Simulation summary

ordered Cd$_{0.25}$Hg$_{0.75}$Se (P-43m, cubic) by PET-MAD-S 1.6 (machine-learned potential) => formation energy -0.38 eV/atom
hafnium digermanide (P6$_2$22, hexagonal) by PBEsol => formation energy -0.53 eV/atom
NiCuZnAl (P4mm) by HSE06 (remark: doubtful: it includes the strain energy of another functional's geometry) => formation energy -0.35 eV/atom
PtCu$_3$ (R-3m, rhombohedral) by PBEsol => formation energy -0.05 eV/atom; vs measured: PtCu3 (Pm-3m): formation enthalpy -43.19 kJ/mol (powder, direct synthesis calorimetry)
InSn3 (P-6m2) by PBEsol => formation energy -0.01 eV/atom
BaRh$_2$In (P6$_3$/mmc, hexagonal) by PBEsol => formation energy -0.28 eV/atom
Zr3O2Se3Te (Cm) by r2SCAN+D3(BJ) => formation energy -2.05 eV/atom
RhNi$_4$Al$_5$ (P4/mmm, tetragonal) by PBEsol => formation energy -0.75 eV/atom
PdAgZn$_2$ (Fm-3m, cubic) by PBEsol => formation energy -0.31 eV/atom
Fe$_4$Co$_3$ (R-3m, rhombohedral) by MACE-MPA-0 (machine-learned potential) => formation energy -0.04 eV/atom
ScGaSi$_2$O$_7$ (C2, monoclinic) by SevenNet-l3i5 (machine-learned potential) => formation energy -2.72 eV/atom
NiSi (P4/mmm) by LDA (remark: doubtful: it includes the strain energy of another functional's geometry) => formation energy -0.30 eV/atom; vs measured: NiSi (Pnma): formation enthalpy -89.9 kJ/mol (298 K)
AuBi (Fm-3m) by SevenNet-l3i5 (machine-learned potential) => formation energy -0.03 eV/atom
CuAsO$_2$ (C2, monoclinic) by PBEsol => formation energy -0.88 eV/atom
Pb$_3$Sn$_2$STe$_4$ (R3m, rhombohedral) by PBEsol => formation energy -0.36 eV/atom
ellisite (Tl3AsS3) (R3m) by LDA (remark: doubtful: it includes the strain energy of another functional's geometry) => formation energy -0.29 eV/atom